compound	symmetry	functional	result	measured
fcc nickel	-	DFT-PBE	elastic stiffness coefficient c12 157.7 GPa; elastic stiffness coefficient c44 132.2 GPa; highest spin moment of any atom 0.706 Bohr magnetons	C12 154.9 GPa (fcc, 298 K), C44 124.2 GPa (fcc), ordered moment 0.6 μB (for Ni, reduced to saturation at 0 K)
Co (cobalt metal)	Fm-3m	DFT-r2SCAN	elastic stiffness coefficient c12 179.0 GPa; elastic stiffness coefficient c44 173.4 GPa; highest spin moment of any atom 1.854 Bohr magnetons; polycrystalline Poisson's ratio ν (Hill average) 0.282; longitudinal wave velocity of the polycrystalline aggregate 6.342 km s⁻¹; transverse sound velocity vt of the polycrystalline aggregate 3.496 km s⁻¹	C12 160 GPa (298 K), C44 92 GPa (298 K), Poisson's ratio 0.337 (β (fcc), 298 K); Co (cubic close-packed (fcc), nanocrystalline, Fm-3m): ordered moment 1.8 μB (film, 21.6 nm, for Co, 300 K, SQUID magnetometry); Co (fcc + hcp): transverse speed of sound 2.98 km/s (polycrystal, cast, mixed 33% fcc and 67% hcp); Co (hcp, P63/mmc): longitudinal speed of sound 5798 m/s (polycrystal)